Simulation summary

Crystal, Symmetry, Case, Method, Remark, Result, measured
Hf2Rh2GaAl, P-6m2, -, r2SCAN, -, density of states within about 0.2 eV of the Fermi level 0.619 states/eV per atom, -
orthorhombic Hf3Ta3Si4, No. 38, -, PBEsol, -, volume 16.5 Å³/atom, -
orthorhombic ErSBr, No. 59, -, rVV10, -, density 5.371 g/cm³; mean distance to the nearest neighbour 2.752 Å; lattice constant a 4.093 Å; lattice constant b 5.375 Å; lattice constant c 7.848 Å; mean distance from the S site to its 4 nearest neighbours 2.735 Å, "density = 5.39 g/cm³ (FeOCl type, X-ray density)"
hexagonal W3GaC2, No. 194, -, r2SCAN, -, density of states within about 0.4 eV of the Fermi level 0.581 states/eV per atom, -
cubic neptunium monosulfide, No. 221, -, MACE-MPA-0 (machine-learned potential), -, formation energy -1.06 eV/atom, -
Ga6As3P2Sb, Cm, "+3% uniaxial strain along [001], other dimensions held", LC-ωPBE, -, calculated smallest direct gap 5.136 eV; median energy of the optical transitions 8.928 eV, -
trigonal PdCuIn2Bi4, No. 156, -, PET-OMat-S (machine-learned potential), -, elastic constant C44 6.74 GPa; Poisson's ratio (Hill average) 0.417; longitudinal speed of sound in a polycrystal 2.577 km/s; transverse speed of sound in a polycrystal 0.972 km/s; elastic Debye temperature 108.7 K, -
ScCoBC, Pmc21, -, BEEF-vdW, -, calculated band gap 0.00 eV, -
monoclinic YBiC3N6, No. 8, -, r2SCAN, -, mean distance from the Bi site to its 7 nearest neighbours 2.502 Å, -
tetragonal CdSc2O4, No. 111, -, PBEsol, -, calculated smallest direct gap 2.825 eV, -
Hf2Ag2ZnF14, C2/m, at 2.5 GPa, r2SCAN, doubtful, hole mass (harmonic mean over directions) 2.112 m_e, -
triclinic ZnAl2SnN4, No. 1, -, evGW@r²SCAN, -, calculated band gap 2.49 eV, -
Ni2AgCu5, C2/m, +3% uniaxial strain along [001], HSE03, -, magnetic moment 0.19 μB/atom, -
orthorhombic silver dicyanamide, No. 62, -1.2% biaxial strain in the (100) plane, HSE06, -, calculated band gap 4.76 eV, -
trigonal ordered Hf0.5Ti2.5C2, No. 156, -, OFR2, -, density of states within about 0.2 eV of the Fermi level 0.322 states/eV per atom, -
monoclinic C18H12, No. 15, at 2 GPa, rVV10, -, volume 8.4 Å³/atom, "C18H12 (C2/c) at ambient pressure: volume = 9.49 Å³/atom (125 K, diffraction)"
triclinic Ta2Nb2Ru5Co, No. 2, -, r2SCAN, -, volume 15.0 Å³/atom, -
awaruite (Ni3Fe), -, -, PBEsol, -, volume 10.6 Å³/atom, volume = 11.14 Å³/atom (diffraction)
hexagonal Mn3Sn, P63/mmc, -, MACE-MPA-0 (machine-learned potential), -, shear modulus (Hill average) 49.46 GPa; Young's modulus (Hill average) 123.4 GPa; elastic constant C11 160.0 GPa; elastic constant C12 62.85 GPa; elastic constant C13 29.61 GPa; elastic constant C33 170.9 GPa, "C13 = 18.1 GPa (hexagonal kagome, antiferromagnetic, single crystal, 300 K, resonant ultrasound spectroscopy), C33 = 165.3 GPa (hexagonal kagome, antiferromagnetic, single crystal, 300 K, resonant ultrasound spectroscopy)"
orthorhombic MnCoBi3, No. 65, -, PBEsol, -, density of states within about 0.2 eV of the Fermi level 0.601 states/eV per atom; spin polarisation near the Fermi level -6.78 %; largest spin moment on one atom 3.660 μB, -
orthorhombic germyl chloride, No. 36, -, TASK, -, calculated band gap 6.78 eV, -
triclinic C10H16N2S2, No. 2, at 1 GPa, DD-RSH-CAM, -, calculated band gap 4.79 eV, -
tetragonal Ba2Mo2CO5, No. 123, -, PBEsol, -, lowest optical phonon at the zone centre (negative if imaginary) 95.15 cm⁻¹, -
cubic YGa3, No. 221, -, r2SCAN, -, volume 19.1 Å³/atom, -
monoclinic C18H10Cl2As2, No. 14, -, HSE06+D3, -, electron effective mass 2.44 m_e, -
orthorhombic SrNdPd2As2, No. 44, -, HISS, -, density of states within about 0.4 eV of the Fermi level 0.215 states/eV per atom; spin polarisation near the Fermi level 1.63 %; largest spin moment on one atom 3.030 μB, -
rhombohedral Pd6Te, No. 166, -, rev-vdW-DF2, doubtful: it includes the strain energy of another functional's geometry, formation energy -0.11 eV/atom, -
rhombohedral Mg3Al2Se6, No. 146, -, HSE06, -, lattice constant a 7.162 Å; lattice constant c 19.68 Å; density 3.423 g/cm³; mean distance to the nearest neighbour 2.428 Å, -
tetragonal InCuFe2Se4, No. 121, -, HSE06, -, magnetic moment 0.00 μB/atom, -
tetragonal CoRh6Au, No. 123, -, PBEsol, not the ground state, magnetic moment 0.00 μB/atom, -
monoclinic Ag2LaSbTe3S, No. 6, -, PET-OMat-S+D3(BJ) (machine-learned potential), -, volume 27.0 Å³/atom, -
CsAuS2, Cmcm, -, TPSS, -, hole mass (harmonic mean over directions) 1.185 m_e, -